- LiAgCaZrF8 in C2: HSE06 average volume per atom 13.0 Å3/atom
- rhombohedral yttrium oxide fluoride in R-3m: r²SCAN+U ΔSCF, scaled to measurement estimated E_abs (Ce³⁺, lowest 4f→5d) 3.41 eV
- ordered In0.25Al0.75Sb in I-42m, H_i: r²SCAN, against HSE06's band edges donor CTL below the CB minimum 0.98 eV, defect acceptor level above the valence band edge 0.62 eV, depth ΔE of the deepest defect level from the closer of Ec and Ev 0.62 eV, ΔE_form(H_i, q = +1) at the VBM 1.33 eV
- La7Sc8ThO24 in Pm: r²SCAN net magnetization 0.00 μ_B/atom
- Li4Ba6Sr6Ag2Sc6Hf3O24Te6 in F222: HSE06 computed energy gap 3.08 eV
- BiMg2Sb3I4 in R3m: HSE06+D3 computed Eg^dir 1.62 eV, bandgap calculated with spin–orbit coupling (SOC) 0.79 eV, density 5.68 g/cm³, formation energy with respect to competing phases 82 meV per atom
- CuAu-ordered AISe in P-4m2: r²SCANh E_f -0.57 eV per atom; vs experiment: AgInSe2 (I-42d): formation enthalpy = -241.8 kJ/mol
- Sr2PdHO2 in Immm: r²SCAN+rVV10 density 6.03 g/cm³, formation energy with respect to competing phases 105 meV per atom, energy of cohesion 4.69 eV per atom, D(EF) 0.08 per eV per atom
- awaruite (FeNi3): r²SCAN average volume per atom 10.8 Å3/atom; vs experiment: volume = 11.14 Å³/atom (diffraction)
- PbVO3(OH) in Pc, (011) surface: r²SCAN+rVV10 E_surf 0.46 J/m²
- Cd7Zn24AlPTe31 in R3m: HSEsol average volume per atom 28.9 Å3/atom
- Fe2Co3Pd5 in P4/mmm: r²SCAN net magnetization 1.30 μ_B/atom